- In2HfBr2I4 (C2/m): PBEsol volume 35.5 Å³ per atom
- CdAlSbTe (No. 160): SevenNet-l3i5 (machine-learned potential) volume 33.0 Å³ per atom
- NaLiRaSnS4 (No. 82): HSE06 volume 25.9 Å³ per atom
- Hf2S3Se (No. 8): MACE-MPA-0+D3(BJ) (machine-learned potential) (remark: doubtful: it relaxed to a cell whose proportions differ from the given one's by over 8%) volume 24.5 Å³ per atom
- In (No. 166): rev-vdW-DF2 volume 27.5 Å³ per atom; vs experiment: In (I4/mmm): volume = 26.14 Å³/atom (diffraction)
- Sn8Pb (No. 139): PBEsol volume 26.9 Å³ per atom
- MgZr3Ir2NiIn2 (No. 38): HSE06 volume 18.2 Å³ per atom
- TiAu4 (No. 87), -3% [110] uniaxial strain: r²SCAN volume 16.9 Å³ per atom